First-principles data

Q: What does r2SCAN give for SrGeF in R-3m, rhombohedral (300 K)?
A: The frequency below which heat is carried (50%) is 65 cm-1 and the frequency below which heat is carried (90%) is 127 cm-1.

Task: estimate the r2SCAN result for silver difluoride in Cmce, orthorhombic.
Answer: net moment 0.00 μB per atom

Task: estimate the HSE06 result for calcium metavanadate in C2/c, monoclinic.
Answer: electronic permittivity 3.16, refractive index 1.78, birefringence 0.183, reflectance below the gap 0.078 and electronic polarisability 14.4 Å³ per formula unit

Task: estimate the r2SCAN result for ZnPdF6 in R-3, rhombohedral (600 K).
Answer: lattice thermal conductivity within one 100 nm grain (a) 2.6 W/(m K), lattice thermal conductivity within one 100 nm grain (b) 2.6 W/(m K) and lattice thermal conductivity within one 100 nm grain (c) 3.6 W/(m K)

Task: estimate the r2SCAN result for Ca2NiN2 in I4/mmm, tetragonal (300 K).
Answer: frequency below which heat is carried (50%) 111 cm-1 and frequency below which heat is carried (90%) 218 cm-1

Q: What does r²SCAN+U+rVV10 give for W2NCl8 in P-1 (remark: without LO-TO splitting)?
A: The top optical phonon is 687 cm⁻¹.

Task: estimate the r2SCAN result for Ag2CdSiSeS3 in Cm (remark: without LO-TO splitting).
Answer: top optical phonon 499 cm⁻¹

Task: estimate the r²SCAN and r²SCAN+rVV10 result for Si2SeS3 in Cm.
Answer: highest polar longitudinal frequency 606 cm-1

Task: estimate the HSE06 result for ScInS2 in R-3m, rhombohedral.
Answer: electronic permittivity 8.71, refractive index 2.95, birefringence 0.171, reflectance below the gap 0.244 and electronic polarisability 15.6 Å³ per formula unit

Q: What does HSE06+SOC give for free carriers (electrons) in CaB4O6F2 in P-1, triclinic?
A: The Seebeck coefficient at 900 K (doping 1e+18 per cm³) is -584 μV/K, the Seebeck coefficient at 900 K (doping 1e+19 per cm³) is -387 μV/K, the Seebeck coefficient at 900 K (doping 1e+20 per cm³) is -198 μV/K and the Seebeck coefficient at 900 K (doping 1e+21 per cm³) is -58 μV/K.

Q: What does r2SCAN give for TiSnGeO6 in P-31c, trigonal (600 K)?
A: The lattice thermal conductivity within one 100 nm grain (a) is 4.9 W/(m K), the lattice thermal conductivity within one 100 nm grain (b) is 4.9 W/(m K) and the lattice thermal conductivity within one 100 nm grain (c) is 5.2 W/(m K).

Task: estimate the r2SCAN result for alpha-Ba2ZrF8.
Answer: mean phonon frequency (Ba) 99 cm-1, mean phonon frequency (Zr) 253 cm-1 and mean phonon frequency (F) 281 cm-1

Q: What does r²SCAN+SOC give for Sb4Se3S3 in Pmc21 (remark: The undoped crystal's own electrons and holes change the coefficient by 10 μV/K or more up to 10¹⁸ per cm³ at 900 K, and the second set's often at heavier doping and lower temperature too. Those values hang on the gap, and on giving electrons and holes the same relaxation time. r2SCAN usually makes a gap too narrow. HSE06 gives these bands a gap of 1.40 eV)?
A: The undoped Seebeck coefficient (a, 600 K) is -741 μV/K, the undoped Seebeck coefficient (a, 900 K) is -500 μV/K, the undoped Seebeck coefficient (b, 600 K) is 5 μV/K, the undoped Seebeck coefficient (b, 900 K) is -24 μV/K, the undoped Seebeck coefficient (c, 600 K) is 116 μV/K and the undoped Seebeck coefficient (c, 900 K) is 59 μV/K.

Task: estimate the r²SCAN+rVV10 result for ordered SrTe0.2Se0.8 in I4/m, tetragonal.
Answer: rms displacement along one axis at 298 K (Sr) 0.101 Å, rms displacement along one axis at 298 K (Te) 0.096 Å and rms displacement along one axis at 298 K (Se) 0.099 Å

Task: estimate the r²SCAN+SOC result for holes in Ba2YInSe5 in Cmc21.
Answer: highest power factor over relaxation time (300 K) 4.7 ×10¹⁰ W/(m K² s), highest power factor over relaxation time (600 K) 12 ×10¹⁰ W/(m K² s) and highest power factor over relaxation time (900 K) 17 ×10¹⁰ W/(m K² s)

When Sr3ZnPtO6 (R-3c) is measured, the Debye temperature is 396 K (powder, calorimetric, low-temperature heat capacity fit).
Task: estimate the r2SCAN result for Sr3ZnPtO6 in R-3c, rhombohedral.
Answer: highest phonon frequency 647 cm-1, highest longitudinal phonon frequency at gamma 647 cm-1, mean phonon frequency 285 cm-1, Debye temperature of the mean phonon frequency 547 K, widest phonon gap 68 cm-1 and zero point energy 53.1 meV/atom